Calculated properties

Calculations on Hg2PbP2 in P-4m2, no. 115 (at 6 GPa) with PET-MAD-S 1.6 (machine-learned potential) yield a V/N of 22 Å³ per atom. With DFT-LDA, we obtain for InAlO3 in C2/m, no. 12 a V/N of 11 Å³ per atom. With rSCAN, we obtain for SiCO4 in P21 a V/N of 11 Å³ per atom. Calculations on Ca3In2As4 in Pnnm, no. 58 (+1.5% biaxial strain in the (010) plane) with MACE-MPA-0 (machine-learned potential) yield a V/N of 27 Å³ per atom. Calculations on CoNiSi in F-43m, no. 216 with DFT (PBE) (remark: doubtful) yield a V/N of 13 Å³ per atom. Calculations on Ga2AsCl in Pmn21 (+1% biaxial strain in the (001) plane) with DFT (PBEsol) yield a V/N of 26 Å³ per atom. Calculations on ThCu2Sn2 in P4/nmm, no. 129 with PET-OMat-S (machine-learned potential) yield a V/N of 21 Å³ per atom. Calculations on VOF3 (vanadyl trifluoride) in Pnc2, no. 30 (-0.75% biaxial strain in the (100) plane) with PBE+D3(BJ) yield a V/N of 14 Å³ per atom. Experiment gives unstrained VOF3 (P21/c) a volume of 13.02 Å³/atom (183 K, diffraction). With MACE-MPA-0 (machine-learned potential), we obtain for Nb4CN3 in Cmm2 a V/N of 11 Å³ per atom. Calculations on In2B5P2Sb5 in Cm, no. 8 with PBE+D4 yield a V/N of 19 Å³ per atom. Calculations on Mg5S3Se2 in R3m, no. 160 with DFT-LDA yield a V/N of 24 Å³ per atom. With PET-MAD-S 1.6 (machine-learned potential), we obtain for zinc-blende aluminium phosphide (-1.2% biaxial strain in the (110) plane) a V/N of 20 Å³ per atom. With r2SCAN meta-GGA, we obtain for La2MgIn9 in P-3m1, no. 164 (-1.5% biaxial strain in the (0001) plane) a V/N of 26 Å³ per atom. Calculations on wurtzite gallium(III) nitride (-2% uniaxial strain along [0001]) with PET-OMAD-S (machine-learned potential) yield a V/N of 11 Å³ per atom. As measured, unstrained GaN (P63mc) has a volume of 11.52 Å³/atom (diffraction). With MS2, we obtain for rock-salt zinc telluride a V/N of 22 Å³ per atom. Measurements on ZnTe (F-43m) find a volume of 28.22 Å³/atom (diffraction). Calculations on Sb2Se3 (antimony(III) selenide) in C2/m, no. 12 with PBE+D3(BJ) yield a V/N of 26 Å³ per atom. Experimentally, Sb2Se3 (Pnma) has a volume of 26.92 Å³/atom (diffraction). Calculations on Mo2AlNi in Pmm2 (at 8 GPa) with EAM (force field) yield a V/N of 15 Å³ per atom. With PET-OMat-S (machine-learned potential), we obtain for MgSc2S4 (magnesium scandium sulfide) in Fd-3m, no. 227 (+1.5% biaxial strain in the (001) plane) a V/N of 22 Å³ per atom. In the lab, unstrained MgSc2S4 (Fd-3m) shows a volume of 21.43 Å³/atom (diffraction). With PET-OMat-S (machine-learned potential), we obtain for Ru2Pt2GeSi3 in Pm, no. 6 a V/N of 15 Å³ per atom. With DFT (PBEsol), we obtain for MoVC2 in P-3m1 a V/N of 10 Å³ per atom. Calculations on HfCoNiSi2 in F222, no. 22 (I-4m2 order) with DFT (PBE) yield a V/N of 14 Å³ per atom. Calculations on Pt6GeSi2 in P-62m with PET-OMAD-S (machine-learned potential) yield a V/N of 15 Å³ per atom. With PET-OMat-S (machine-learned potential), we obtain for W2MoO9 in Cmmm, no. 65 (+3% biaxial strain in the (001) plane) a V/N of 16 Å³ per atom. Calculations on alpha-alane (aluminium hydride) (-0.8% biaxial strain in the (0001) plane) with DFT (PBE) (remark: doubtful) yield a V/N of 9 Å³ per atom. Experiment gives unstrained AlH3 (Pnnm) a volume of 9.52 Å³/atom (293 K, diffraction).